Computed values

rVV10 run on SnPBr [P3m1, #156], at 0.5 gigapascals (remark: without LO-TO splitting) finished: highest optical phonon frequency at Γ = 292 cm^-1
MACE-MPA-0 (machine-learned potential) run on AuAlO2 [R-3m] (remark: without LO-TO splitting) finished: highest optical phonon frequency at Γ = 583 cm^-1
DFT (PBEsol) run on LiGaO₂ [P4₁2₁2, #92], cell parameters taken from LiAlO₂ (remark: without LO-TO splitting) finished: highest optical phonon frequency at Γ = 753 cm^-1
PBE+D3 run on cubic BaF2 [Fm-3m] (remark: without LO-TO splitting) finished: highest optical phonon frequency at Γ = 238 cm^-1 [measured: highest zone-centre phonon = 240.9 cm⁻¹ (fluorite, single crystal, 300 K, Raman spectroscopy)]
MACE-MPA-0+D3(BJ) (machine-learned potential) run on AlN [F-43m], +1% biaxial strain in the (111) plane (remark: without LO-TO splitting) finished: highest optical phonon frequency at Γ = 628 cm^-1 [measured: AlN (F-43m): highest zone-centre phonon = 646 cm⁻¹ (film, infrared spectroscopic ellipsometry)]
DFT (PBE) run on KMgSb [P4/nmm, #129] (remark: without LO-TO splitting) finished: highest optical phonon frequency at Γ = 260 cm^-1
GFN1-xTB (tight binding) run on ordered Sn₀.₂₅Ge₀.₇₅ [P3̄m1, #164], under biaxial strain of +3% in the (0001) plane (remark: without LO-TO splitting) finished: highest optical phonon frequency at Γ = 241 cm^-1
PET-MAD-S 1.6+D3(BJ) (machine-learned potential) run on ZnSiN₂ [R3m, #160] (remark: without LO-TO splitting) finished: highest optical phonon frequency at Γ = 1024 cm^-1